Calculated properties

When ScAlN2 (P3m1) (at 4 GPa) is calculated with GW (G0W0@PBEsol), the theoretical Eg^dir is 4.584 eV.

When the scandium silver hafnium oxide ScAgHf₂O₆ (I4̄2m) is calculated with GGA-PBE, the theoretical Eg^dir is 2.206 eV.

We ran DFT-LDA on Ge₂SbGaS₅ (P3m1) and found that its theoretical Eg^dir is 0.502 eV.

When Ru₄GeSi₃ (R3) is calculated with r2SCAN0 (remark: doubtful: the step to a band edge, which was taken from another method's bands, may not hold here), the theoretical Eg^dir is 1.472 eV.

Experimentally, unstrained CsGeI3 (R3m) has a band gap of 1.51 eV (20 K, band-edge photoluminescence peak). When CsGeI3 (R3m) (+1% biaxial strain in the (11-20) plane) is calculated with HSE06@PBE, the theoretical Eg^dir is 1.125 eV.

When ZnGeO₃ (C2/c) (+3.6% strain applied along the [001] axis) is calculated with HSE, the theoretical Eg^dir is 3.984 eV.

When B₂AsSb (P3m1) is calculated with GW (G0W0@PBEsol), the theoretical Eg^dir is 1.666 eV.

When Al₂PAs (Pmn2₁) is calculated with PBE+D3(BJ), the theoretical Eg^dir is 1.365 eV.

When Hf2ZrTiS8 (P2/m) (+3% uniaxial strain along [010]) is calculated with GW (G0W0@PBE), the theoretical Eg^dir is 1.409 eV.

Experimentally, Ga4As3P (alloy, F-43m) has a band gap of 1.72 eV (film, photoluminescence). We ran SCAN on Ga₄As₃P (P4̄3m) and found that its theoretical Eg^dir is 1.032 eV.

Experiment gives unstrained TiO2 (anatase, I41/amd) a smallest direct gap of 3.98 eV (experiment quoted from earlier work). We ran SCAN on the titanium oxide TiO₂ (P2₁/c) (in the HfO₂ lattice) and found that its theoretical Eg^dir is 3.000 eV.

When Cs3CuS (P63/mmc) (on the lattice of Cs3AgS) is calculated with r²SCAN, the theoretical Eg^dir is 1.996 eV.